We ran HSE06 hybrid DFT on a neutral Mg vacancy (site 1 of 3) in CsMg3CdAs3 (Pmm2) (32-atom cell) and found that its calculated widest gap near the Fermi level is 1.740 eV and its calculated gap between filled and empty levels is 0.000 eV. Measurements on Sn3O4 (P21/c) find a band gap of 2.46 eV (powder, nanostructure, UV-vis diffuse reflectance). When Sn3O4 (P21/c) is calculated with HSE06+D3, the calculated widest gap near the Fermi level is 2.553 eV and the calculated gap between filled and empty levels is 2.553 eV. When BiTeO$_3$I (P2$_1$/c, No. 14) is calculated with GW (G₀W₀@r2SCAN), the calculated widest gap near the Fermi level is 4.082 eV and the calculated gap between filled and empty levels is 4.082 eV. When a neutral O vacancy in BiSO (I4/mmm) (30-atom cell) is calculated with GGA-PBEsol, the calculated widest gap near the Fermi level is 0.346 eV and the calculated gap between filled and empty levels is 0.346 eV. When the V$_\text{I}$ (q = 0) defect in Rb$_4$AuICl$_2$ (P2/m, No. 10) (32-atom cell) is calculated with DFT-LDA, the calculated widest gap near the Fermi level is 2.792 eV and the calculated gap between filled and empty levels is 0.000 eV. When K$_2$MoO$_3$S (P-1, No. 2) is calculated with DD-RSH-CAM, the calculated widest gap near the Fermi level is 5.977 eV and the calculated gap between filled and empty levels is 5.977 eV. We ran HSE06 hybrid DFT on the Mn$_\text{Ru}$ defect in OsRuP$_4$ (P2/m, No. 10) (1 in 8) and found that its calculated widest gap near the Fermi level is 1.025 eV, its calculated gap between filled and empty levels is 1.025 eV, its net spin moment of the cell is 1 μB and its largest spin moment on one atom is 1.461 μB. We ran HSE06 hybrid DFT on the Cu$_\text{Hg}$ defect in Hg$_2$ZnS$_3$ (C2, No. 5) (1 in 8) and found that its calculated widest gap near the Fermi level is 1.074 eV, its calculated gap between filled and empty levels is 1.050 eV, its net spin moment of the cell is 1 μB and its largest spin moment on one atom is 0.468 μB. When the Bi$_\text{Hf}$ defect in a sheet of HfZr$_2$S$_6$ (1 in 4) is calculated with HSE06 hybrid DFT, the calculated widest gap near the Fermi level is 2.141 eV and the calculated gap between filled and empty levels is 0.000 eV. We ran r2SCAN meta-GGA on ordered BaSe$_{0.5}$Te$_{0.5}$ (Pmmn, No. 59) and found that its calculated widest gap near the Fermi level is 2.052 eV and its calculated gap between filled and empty levels is 2.052 eV. When the Cl$_\text{Br}$ defect in Sr$_2$H$_2$BrI (P4mm, No. 99) (1 in 4) is calculated with r2SCAN meta-GGA, the calculated widest gap near the Fermi level is 4.049 eV and the calculated gap between filled and empty levels is 4.049 eV. In the lab, undoped SrHfO3 (cubic perovskite, Pm-3m) shows a band gap of 6.1 eV. When the Mo$_\text{Sr}$ defect in tetragonal strontium hafnate (1 in 8) is calculated with GGA-PBEsol, the calculated widest gap near the Fermi level is 1.782 eV. We ran HSE06+SOC on the Cd$_\text{In}$ defect in BaInCrF$_6$ (P3m1, No. 156) (1 in 6) (remark: doubtful) and found that its calculated widest gap near the Fermi level is 1.742 eV. When the P$_\text{N}$ defect (site 1 of 4) in Y$_3$Sc$_5$N$_8$ (C2/m, No. 12) (1 in 16) is calculated with HSE06 hybrid DFT, the calculated widest gap near the Fermi level is 0.719 eV and the calculated gap between filled and empty levels is 0.719 eV. When the Se$_\text{O}$ defect in Mg$_2$ZrO$_4$ (I4$_1$/amd, No. 141) (1 in 16) is calculated with r2SCAN0, the calculated widest gap near the Fermi level is 5.054 eV and the calculated gap between filled and empty levels is 5.054 eV. We ran HSE06 hybrid DFT on the F$_\text{O}$ defect (site 5 of 6) in K$_2$Cu$_3$Se$_4$O$_{12}$ (P-1, No. 2) (1 in 24) and found that its calculated widest gap near the Fermi level is 0.990 eV, its calculated gap between filled and empty levels is 0.555 eV, its net spin moment of the cell is 5 μB and its largest spin moment on one atom is 0.782 μB.